First-principles data

Q: What does PBEsol give for Fe9CoPt2 (No. 10)?
A: The volume is 12.1 Å³/atom.

Task: estimate the SevenNet-0 (machine-learned potential) result for In4GaAs2P3 (I-4m2).
Answer: formation energy per atom -0.24 eV per atom

Q: What does PBE give for MnCoSi (No. 62)?
A: The density of electronic states g(E) within roughly 0.4 eV on either side of the Fermi level is 0.719 states/eV per atom, the spin polarisation of the electronic states near the Fermi level is -17.46 % and the highest spin magnetic moment among all atomic sites is 2.661 μB.
As measured, it has an ordered moment of 2.6 μB (TiNiSi type, for Mn).

Task: estimate the PET-OMat-S (machine-learned potential) result for PbZrO2Se (No. 123) (pressure: 3 GPa).
Answer: volume 18.7 Å³/atom

Q: What does PBE give for Li3SnC2 (Imm2)?
A: The volume is 17.2 Å³/atom.

Q: What does PBEsol+D3(BJ)-ATM give for Ca2H3NO6 (No. 189)?
A: The ⟨ε_∞⟩ is 3.022, the direction-averaged n(0) is 1.738 and the birefringence n_∥ − n_⊥ relative to the optic axis is -0.105.

Q: What does WC give for EuPdNiAs2 (No. 129) (using the EuPdPtAs2 cell parameters) (remark: doubtful)?
A: The density of electronic states g(E) within roughly 0.2 eV on either side of the Fermi level is 1.045 states/eV per atom and the spin polarisation of the electronic states near the Fermi level is 45.63 %.

Q: What does PET-MAD-S 1.6 (machine-learned potential) give for SiGe (P3m1)?
A: The elastic stiffness coefficient c44 is 40.76 GPa.

Q: What does PBE give for ErCoSb2 (No. 63)?
A: The formation energy per atom is -0.44 eV per atom.

Q: What does r2SCAN+rVV10 give for 1T-tantalum diselenide?
A: The volume is 22.3 Å³/atom.
In experiments on TaSe2 (P63/mmc), the volume is 21.58 Å³/atom (diffraction).

Q: What does PBEsol give for HfZr2N3 (No. 71) (+1% (100) biaxial strain)?
A: The density of electronic states g(E) within roughly 0.2 eV on either side of the Fermi level is 0.323 states/eV per atom, the strain-induced change in total energy is 3.950 meV atom⁻¹ and the half-trace of the in-plane stress tensor (compression negative) is 5.226 GPa.

Task: estimate the LDA result for ordered AlAs0.25P0.75 (No. 215).
Answer: volume 20.5 Å³/atom